HfVZn<sub>2</sub> [R-3m] was studied in DFT (r2SCAN), where its enthalpy of formation equals -0.22 eV/atom. spinel zinc orthosilicate was studied in DFT (r2SCAN), where its cell volume per atom equals 9.6 Å³/atom. Measurements on Zn2SiO4 (R-3) find a volume of 12.42 Å³/atom (diffraction). the CsCl-type strontium monotelluride(321) surface was studied in r²SCAN+rVV10, where its valence band maximum below the vacuum level equals 4.09 eV. Within DFT (r2SCAN), CaNb<sub>4</sub>Pd<sub>2</sub> [P6<sub>3</sub>/mmc] is found to have an enthalpy of formation of -0.11 eV/atom. Mn4RuIr2Ga [I-4m2] was studied in DFT (r2SCAN), where its enthalpy of formation equals -0.32 eV/atom. The (221) surface of Mn3Co [P4/mmm] was studied in DFT (r2SCAN), where its specific surface energy equals 2.03 J m-2. Within r²SCAN+rVV10, the Cs<sub>2</sub>Ba<sub>3</sub>Bi<sub>4</sub>(031) surface [P2<sub>1</sub>/c] is found to have a specific surface energy of 0.52 J m-2. Ti<sub>4</sub>MnInGaAl [Pmmm] (double counting: fixed, bands: r2scan, kelvin: 600) was studied in r²SCAN+DMFT at 600 K with a fixed double counting, paramagnetic, where its band gap of the paramagnetic state from DMFT equals 0.0 eV, its largest dynamically screened local magnetic moment along a single axis in the paramagnetic phase (DMFT) equals 0.93 μB and its maximum root-mean-square z component of the instantaneous local moment in DMFT equals 2.09 μB. HgNi<sub>4</sub>O<sub>5</sub> [R-3m] was studied in r²SCAN+U, where its theoretical density equals 8.16 g cm⁻³ and its energy relative to the most stable decomposition products equals 22 meV/atom. Cs<sub>2</sub>AuBi [Cmcm] was studied in hybrid DFT (HSE06), where its theoretical E<sub>g</sub>^dir equals 1.34 eV and its theoretical band gap with SOC equals 1.36 eV. Within r²SCAN+rVV10, SrPbSn [P2/m] is found to have an enthalpy of formation of -0.55 eV/atom. Pt<sub>2</sub>SnVSe<sub>6</sub> [P-1] was studied in r²SCAN+rVV10 (remark: the magnetic order is undecided), where its largest site-resolved magnetic moment equals 1.84 μB, its saturation magnetisation μ_0M_s equals 0.11 T, its magnitude of the spin polarisation P at the Fermi energy equals 26 % and its magnetic energy difference ΔE = E<sub>other</sub> − E<sub>FM</sub> (lowest-energy other order) equals 3 meV per magnetic atom. Within r²SCAN+U, the NaFeAl<sub>4</sub>O<sub>8</sub>(10-1) surface [P2/m] is found to have a specific surface energy of 1.10 J m-2. paramelaconite (Cu<sub>4</sub>O<sub>3</sub>) was studied in r²SCAN+rVV10, where its theoretical density equals 6.13 g cm⁻³ and its atomization energy per atom equals 4.24 eV/atom. Experimentally, it has a density of 6.04 g/cm³ (paramelaconite, tetragonal). NiHfS3 [P21/m] was studied in r²SCAN+rVV10, where its net magnetic moment μ equals 0.00 μB per atom. Within r²SCAN+U, Cs3FeI3Br2F [Pc] is found to have a cell volume per atom of 42.0 Å³/atom. La<sub>2</sub>MgSnTe<sub>6</sub> [P4/nmm] was studied in r²SCAN+rVV10, where its theoretical density equals 6.37 g cm⁻³, its energy relative to the most stable decomposition products equals 28 meV/atom, its atomization energy per atom equals 4.10 eV/atom and its electronic DOS g(E<sub>F</sub>) equals 0.11 per eV per atom. Within r²SCAN+rVV10, PmP<sub>2</sub>O<sub>6</sub>Br [P2<sub>1</sub>/c] (remark: 4f levels left out) is found to have a theoretical bandgap of 5.21 eV. Within r²SCAN+U, Fe3BO6 [Pnma] is found to have a theoretical density of 4.74 g cm⁻³ and an energy relative to the most stable decomposition products of 3 meV/atom. K<sub>3</sub>PbTi<sub>2</sub>(CN<sub>2</sub>)<sub>6</sub> [R3] was studied in DFT (r2SCAN), where its enthalpy of formation equals -0.50 eV/atom. Within DFT (r2SCAN), CaCoCrWSe<sub>6</sub> [P1] is found to have a theoretical density of 6.11 g cm⁻³, an energy relative to the most stable decomposition products of 91 meV/atom, an atomization energy per atom of 4.20 eV/atom and an electronic DOS g(E<sub>F</sub>) of 0.15 per eV per atom. Zn<sub>2</sub>N [R-3m] was studied in DFT (r2SCAN), where its theoretical density equals 6.36 g cm⁻³, its energy relative to the most stable decomposition products equals 147 meV/atom, its atomization energy per atom equals 2.46 eV/atom and its electronic DOS g(E<sub>F</sub>) equals 0.12 per eV per atom. BaWC<sub>2</sub> [Cm] was studied in r²SCAN+rVV10, where its theoretical density equals 7.48 g cm⁻³, its energy relative to the most stable decomposition products equals 119 meV/atom, its atomization energy per atom equals 6.55 eV/atom and its electronic DOS g(E<sub>F</sub>) equals 0.15 per eV per atom. the CuMn<sub>2</sub>S<sub>3</sub>(011) surface [Ibam] was studied in DFT (r2SCAN), where its specific surface energy equals 0.44 J m-2.